Formula, Case, Functional, Average volume per atom [Å³ per atom], measured
wurtzite CdTe, wurtzite-type initial configuration, DFT (PBE), 36, CdTe (F-43m): volume 34.01 Å³/atom (diffraction)